## Ni2PtSn intermetallic (P4/mmm)
DFT-HSE06 results
calculated bandgap energy: 0.00 eV

## ordered CaBr0.5Cl1.5 (C2/m)
DFT-HSE06 results
calculated bandgap energy: 6.34 eV

## Y3Sb2As (P-3m1)
DFT-HSE06 results
calculated bandgap energy: 0.00 eV

## diamond-cubic Ge
GW (G0W0 from r2SCAN) results
calculated bandgap energy: 0.77 eV

## Ba2CaSnTe4 (P2/m)
r2SCAN+rVV10 results
calculated bandgap energy: 1.69 eV

## Ta2RuPdSn2 (I-42d)
DFT-HSE06 results
calculated bandgap energy: 1.14 eV

## Sr2Mn2SnO8 (C2/m)
DFT-HSE06 results
calculated bandgap energy: 3.33 eV

## Cu2Nd2O2SeS (P4mm)
DFT-HSE06 results
remark: 4f levels left out
calculated bandgap energy: 2.67 eV

## CaZr3N4 (P63/mmc)
DFT-HSE06 results
calculated bandgap energy: 0.00 eV

## SrAsH (R3m)
DFT-r2SCAN results
calculated bandgap energy: 1.01 eV

## C9H19NO7 (P1)
r2SCAN+rVV10 results
calculated bandgap energy: 5.25 eV

## lithium silver bromide LiAg5Br6 (P3m1)
DFT-HSE06 results
calculated bandgap energy: 2.26 eV

## Ba4PtO6 (R-3c)
DFT-HSE06 results
calculated bandgap energy: 3.39 eV

## NiSn2 (Fm-3m)
DFT-r2SCAN results
calculated bandgap energy: 0.00 eV

## Ba2ZnV2O8 (P21/c)
DFT-HSE06 results
calculated bandgap energy: 5.15 eV

## Bi2Ba7AsO2 (I4/mmm)
r2SCAN+rVV10 results
calculated bandgap energy: 0.00 eV

## CsMnCrC6N6 (F-43m)
DFT-HSE06 results
calculated bandgap energy: 3.14 eV

## SbAs (P2_13)
r2SCAN+rVV10 results
calculated bandgap energy: 0.58 eV
lab value: SbAs (R3m): band gap 0 eV (metallic, no gap)

## Chevrel-phase Mo6EuSe8
DFT-HSE06 results
calculated bandgap energy: 0.00 eV

## C10H10Cd2N4O10 (P2_1/c)
r2SCAN+rVV10 results
calculated bandgap energy: 3.50 eV

## RhSBr (F-43m)
DFT-HSE06 results
calculated bandgap energy: 2.07 eV

## Ba8Se3S4 (C2/m)
DFT-HSE06 results
calculated bandgap energy: 0.00 eV

## Ba2NiPdSb2 (P-6m2)
DFT-HSE06 results
calculated bandgap energy: 0.00 eV

## sodium aluminum fluoride NaAlF4 (Cmcm)
DFT-HSE06 results
calculated bandgap energy: 9.19 eV